Calculated properties

compound & symmetry & theory & result & expt. \\
\hline
RaPbCl4 & P4/mmm & r2SCAN+rVV10 & CBM effective mass 0.46 m_e & - \\
MnPt6Sn & P4/mmm & r2SCAN & reflection dip wavelength λ_dip 520 nm; dip reflectance 59 % & - \\
PbFCl-type SrClF & - & r2SCAN with spin–orbit coupling & SO split-off energy 0.14 eV; spin splitting ΔE_VB 0.00 meV; valence-band spin-splitting coefficient α 0.00 eV Å; conduction-band spin splitting Δ_c 0.00 meV; k-linear conduction-band spin-splitting coefficient 0.00 eV Å & - \\
Pb2MgTeO6 & R-3 & r2SCAN & electron effective mass for density of states calculations 0.63 m_e; electron effective density of states (Nc) at 300 K 1.2e+19 cm^-3; ΔE to next CB 3.62 eV; hole mass 1.4 m_e; density of states effective mass of holes 4.6 m_e; valence band effective density of states N_v at 300 K 2.5e+20 cm^-3 & - \\
Ce2UNpN4 & P2/m & r2SCAN & 5d orbital population per Ce atom (occupied states) 1.8; Ce 5d-band center vs. E_F (occupied states) -2.52 eV; 4f orbital population per Ce atom (occupied states) 1.0; Ce 4f-band center vs. E_F (occupied states) -0.81 eV; 6d orbital population per U atom (occupied states) 1.9; U 6d-band center vs. E_F (occupied states) -3.53 eV & - \\
Zn2TeS & Cm & GW (G0W0 from r2SCAN) & computed minimum direct energy gap 2.39 eV; QP weight at the VBM 0.79; CBM quasiparticle weight Z 0.81; bandgap calculated with spin–orbit coupling (SOC) 2.29 eV; computed spin-orbit-corrected direct band-gap energy 2.29 eV & ZnS0.5Te0.5 (alloy): band gap = 2.36 eV \\
Ti3SnN2 & P63/mmc & r2SCAN & 3d orbital population per Ti atom (occupied states) 2.7; Ti 3d-band center vs. E_F (occupied states) -3.04 eV; 5s orbital population per Sn atom (occupied states) 1.4; Sn 5s-band center vs. E_F (occupied states) -8.20 eV; 5p orbital population per Sn atom (occupied states) 2.8; Sn 5p-band center vs. E_F (occupied states) -4.18 eV & - \\
ZrSnCl6 & P-31c & r2SCAN+rVV10 & m* of holes parallel to the (001) plane 4.0 m_e; c-axis hole mass m_h,c 3.0 m_e & - \\
NaCl-type LaSe & - & r2SCAN+rVV10 & shear modulus 34.0 GPa; Young modulus 88.9 GPa; ν 0.31; mass per unit volume 6.44 g/cm³; bulk modulus B 76.2 GPa; A_U 3.9 & bulk modulus = 74 GPa (powder, synchrotron X-ray diffraction in a diamond anvil cell) \\
HgPu(SO4)2 & C2/m & r2SCAN+rVV10 & 3p orbital population per S atom (occupied states) 1.2; S 3p-band center vs. E_F (occupied states) -7.72 eV; 2p orbital population per O atom (occupied states) 4.8; O 2p-band center vs. E_F (occupied states) -4.49 eV & - \\
Cs2RbWF6 & Fm-3m & r2SCAN+U & mean Bader charge on cesium atoms 0.93 e; mean Bader charge on rubidium atoms 0.90 e; mean Bader charge on tungsten atoms 2.19 e; mean Bader charge on fluorine atoms -0.82 e & - \\
CsCo2PuCl8 & R32 & r2SCAN+U+rVV10 & local magnetic moment on Co 2.55 μB; local magnetic moment on Pu -4.69 μB & - \\